Simulation summary

Compound & Symmetry & Case & Theory & Remark & Result & experiment \\
\hline
ScGa$_{2}$AlN$_{4}$ & P-42m & - & HSE06 & - & computed widest gap near the Fermi level 3.884 eV; computed gap between filled and empty levels 3.884 eV & - \\
rammelsbergite (nickel diarsenide) & Pnnm & (100) facet, 4.7 Å thick & GGA-PBE & - & work function 4.63 eV & - \\
ordered Mg$_{0.5}$Cd$_{0.5}$ClBr & Cm, monoclinic & sheet, 1 layer & RPBE+D3 & - & ionization energy 7.20 eV & - \\
CoFe & - & (110)-oriented film, thickness: approx. 10 Å & r²SCAN & - & work function 4.90 eV & - \\
fluorite-type PtGa$_{2}$ & Fm-3m & Pb$_{\mathrm{Pt}}$ center, substitution level 1/8 & r2SCAN+rVV10 & doubtful: it includes the strain energy of another functional's geometry & substitution energy 2.47 eV & - \\
SrRh$_{2}$Ge$_{2}$ (101) & I4/mmm & 7.9 Å thick & GGA-PBE & - & surface energy 1.20 J/m2 & - \\
Ti$_{2}$CN (10-10) & R-3m & 3.5 Å thick & PW91 & doubtful: it includes the strain energy of another functional's geometry & surface energy 2.79 J/m2 & - \\
Li4Ag4S3O & Imm2 & - & SevenNet-0 (machine-learned potential) & - & formation energy -0.73 eV/atom & - \\
TaW$_{3}$ & Fm-3m & - & GGA-PBEsol & - & volume 16.1 Å³/atom & - \\
ordered Mg$_{0.5}$Zn$_{0.5}$O (11-20) & P3m1 & 9.8 Å thick & PBE+D3 & - & ionization energy 5.69 eV & - \\
Zr$_{2}$TaNbN$_{4}$ & P-6m2 & Ta$_{\mathrm{Nb}}$ (q = 0) center, 32-site supercell, all Δμ = 0 relative to the elemental phases & PET-MAD-S 1.6 (machine-learned potential) & - & formation energy 0.03 eV & - \\
Hg$_{2}$ZnCdTe$_{4}$ & I-42m & - & GGA-PBE & doubtful: the gap is so narrow that the bands may be inverted & hole mass (harmonic mean over directions) 0.052 m_e & - \\
niobium arsenide (100) & I4$_{1}$md & 8.6 Å thick & MACE-MPA-0 (machine-learned potential) & - & surface energy 2.07 J/m2 & - \\
hexagonal lanthanum chloride & P6$_{3}$/m & - & GGA-PBE & - & computed widest gap near the Fermi level 3.758 eV; computed gap between filled and empty levels 3.758 eV & optical gap = 6.53 eV (10 K, luminescence excitation spectrum) \\
sodium lanthanum oxide (110) & I4$_{1}$/amd & 10.2 Å thick & GGA-PBE & - & computed band gap 1.88 eV & - \\
Pt$_{2}$Al$_{3}$ & P-3m1 & V$_{\mathrm{Al}}$ (q = 0) center (6-fold site), supercell size: 30 atoms & r²SCAN & doubtful & density of states within about 0.4 eV of the Fermi level 0.212 states/eV per atom & - \\
GaAlN2 & P3m1 & (11-20) surface, 6.3 Å film & HSE06@PBE & - & computed smallest direct gap 3.394 eV & - \\
BaSbO$_{2}$Cl & Cmcm & - & GGA-PBEsol & - & static dielectric constant 11.2 & - \\
potassium tetrafluoroaurate & I4/mcm & Se$_{\mathrm{F}}$ center, substitution level 1/16 & revPBE & doubtful: it includes the strain energy of another functional's geometry & substitution energy 3.39 eV & - \\
γ-zirconium monohydride (101) & P4$_{2}$/mmc & 8.2 Å thick & GGA-PBEsol & - & computed band gap 0.00 eV & - \\
MoAl$_{5}$ & P6$_{3}$22 & - & optB88-vdW & doubtful: it includes the strain energy of another functional's geometry & formation energy -0.21 eV/atom & - \\
Si3CGe2 & I-4m2 & - & LDA & doubtful & density of states within about 0.2 eV of the Fermi level 0.070 states/eV per atom & - \\
H4MnO2BrCl & Cm & - & LDA & not the ground state; doubtful & hole mass (harmonic mean over directions) 1.979 m_e & - \\
ordered Ge$_{0.8}$Si$_{0.2}$ & Cm & Al$_{\mathrm{Ge}}$ center (site 1 of 8), substitution level 1/24 & LDA & doubtful & substitution energy 0.38 eV & - \\
Cu$_{2}$IrOsO$_{6}$ & R-3 & - & WC & doubtful: it includes the strain energy of another functional's geometry & energy of mixing from CuOsO3 and CuIrO3 in the R-3c structure -14.77 meV/atom & - \\
ordered GaTe$_{0.5}$Se$_{0.5}$ & R3m & freestanding sheet, 1-layer slab & PBE+D3(BJ) & doubtful & ionization energy 5.40 eV & - \\
H$_{4}$FeMnO$_{4}$ & P2/m & freestanding sheet, 1-layer slab & HSE06 & not the ground state & ionization energy 2.80 eV & - \\
ordered Hf$_{0.75}$Ti$_{0.25}$Se$_{2}$ & C2/m & freestanding sheet, 1-layer slab & PET-MAD-S 1.6+D3(BJ) (machine-learned potential) & - & formation energy -1.39 eV/atom & - \\
PbSn$_{4}$Te$_{5}$ (110) & I4/mmm & 9.7 Å thick & GGA-PBE & - & ionization energy 4.25 eV & - \\
Mg$_{5}$ZnO$_{6}$ & P2/m & Sb$_{\mathrm{Zn}}$ center, substitution level 1/4 & revPBE+D3(BJ) & doubtful: it includes the strain energy of another functional's geometry & substitution energy 5.20 eV & - \\
Li2GaPTe & P4/mmm & - & SevenNet-0 (machine-learned potential) & - & bulk modulus 42 GPa & - \\
ferrite (iron) & - & (001) facet, 15.6 Å thick & GGA-PBE & - & mean distance to the nearest neighbour 2.453 Å; distance between the film's outermost nuclei 14.28 Å; shortest distance between two atoms 2.442 Å & - \\